Benchmark for perovskite-type LaRh3B

Band gap
- calculated, vdW-DF: 0.00 eV
- calculated, DFT-HSE06: 0.00 eV
- calculated, DFT-PBEsol: 0.00 eV
- calculated, revPBE: 0.00 eV
- calculated, DFT (LDA): 0.00 eV
- calculated, r²SCAN+rVV10: 0.00 eV
- calculated, MGGAC: 0.00 eV
- calculated, WC: 0.00 eV
- calculated, DFT-PBE: 0.00 eV
- calculated, DFT-r2SCAN: 0.00 eV
- calculated, BLYP: 0.00 eV
- expt.: 0 eV (a metal, no gap)

Volume
- calculated, CHGNet 0.3.0 (machine-learned potential): 15.79 Å³/atom
- calculated, DFT (LDA): 14.73 Å³/atom
- calculated, DFT-PBEsol: 15.07 Å³/atom
- calculated, vdW-DF: 16.39 Å³/atom
- calculated, revPBE: 16.07 Å³/atom
- calculated, DFT-HSE06: 15.23 Å³/atom
- calculated, BLYP: 16.56 Å³/atom
- calculated, r²SCAN+rVV10: 15.28 Å³/atom
- calculated, DFT-PBE: 15.67 Å³/atom
- calculated, WC: 15.22 Å³/atom
- calculated, SevenNet-l3i5 (machine-learned potential): 15.79 Å³/atom
- calculated, MACE-MPA-0 (machine-learned potential): 15.69 Å³/atom
- calculated, DFT-r2SCAN: 15.44 Å³/atom
- calculated, PET-OMAD-S (machine-learned potential): 15.22 Å³/atom
- expt.: 15.27 Å³/atom (diffraction)
- expt.: 15.42 Å³/atom (diffraction)

Lattice constant a
- calculated, DFT-r2SCAN: 4.258 Å
- calculated, DFT-PBE: 4.279 Å
- calculated, DFT-PBEsol: 4.224 Å
- expt.: 4.256 Å (diffraction)
- expt.: 4.251 Å (powder)
- expt.: 4.252 Å (cubic perovskite, 300 K, powder XRD)
- expt.: 4.242 Å (diffraction)